First-principles data

MgNb2Se4 (space group Pnnm), spin-paired calculation by r2SCAN+rVV10 -> mean atomic volume 20.4 Å³/atom
SrAlO2F (space group P1) by DFT (r2SCAN) -> mean atomic volume 14.4 Å³/atom
Co2Pd5Pt2Sn (space group Cmmm) by DFT (r2SCAN) -> mean atomic volume 14.9 Å³/atom
Sr6Ni3O11 (space group Immm) by DFT (r2SCAN) -> mean atomic volume 13.3 Å³/atom
AgCuSF6 (space group P1) by r2SCAN+rVV10 -> mean atomic volume 13.2 Å³/atom
Ti2O3(SO4) (space group C2) by r2SCAN+rVV10 -> mean atomic volume 10.9 Å³/atom
Mg2Ga2O5 (space group C2/m) by DFT (r2SCAN) -> mean atomic volume 9.9 Å³/atom
RuSbTe4 (space group Pm) by r2SCAN+rVV10 -> mean atomic volume 28.4 Å³/atom
Ta7C (space group C2/m) by DFT (r2SCAN) -> mean atomic volume 16.6 Å³/atom
MgPdBi2 (space group P3m1) by r2SCAN+rVV10 -> mean atomic volume 25.5 Å³/atom
AuPS4 (space group P-1) by rev-vdW-DF2 -> mean atomic volume 25.4 Å³/atom; vs expt.: volume 26.50 Å³/atom (diffraction)
Y2TiSnO6 (space group P21/m) by r2SCAN+rVV10 -> mean atomic volume 14.1 Å³/atom
Ni3InP5 (space group P212121) by r2SCAN+rVV10 -> mean atomic volume 14.4 Å³/atom
Ti2Pb (space group P63/mmc) by DFT (r2SCAN) -> mean atomic volume 19.1 Å³/atom
Lu4FeCo3C4 (space group P-4m2) by DFT (r2SCAN) -> mean atomic volume 14.4 Å³/atom
ScCoBi7 (space group P63/mmc) by r2SCAN+rVV10 -> mean atomic volume 30.4 Å³/atom
RuNb2O6 (space group I4/mmm) by DFT (r2SCAN) -> mean atomic volume 10.0 Å³/atom
BiCu(CO3)2 (space group P3121) by r2SCAN+rVV10 -> mean atomic volume 11.4 Å³/atom
MnF6 (space group P-1) by r2SCAN+U+rVV10 -> mean atomic volume 11.9 Å³/atom
BeF2 (space group C2/c) by r2SCAN0 -> mean atomic volume 10.8 Å³/atom; vs expt.: BeF2 (P6222): volume 12.43 Å³/atom (diffraction)
Mg2NF (space group R-3m) by DFT (r2SCAN) -> mean atomic volume 11.0 Å³/atom; vs expt.: Mg2NF (I41/amd): volume 11.00 Å³/atom (diffraction)
V2O5 (space group C2/m) by r2SCAN+rVV10 -> mean atomic volume 12.9 Å³/atom; vs expt.: V2O5 (Pmmn): volume 12.91 Å³/atom (diffraction)
CrNb15O13 (space group P4/mmm) by DFT (r2SCAN) -> mean atomic volume 12.7 Å³/atom
Cu2MgO4 (space group Fd-3m) by r2SCAN+U -> mean atomic volume 10.2 Å³/atom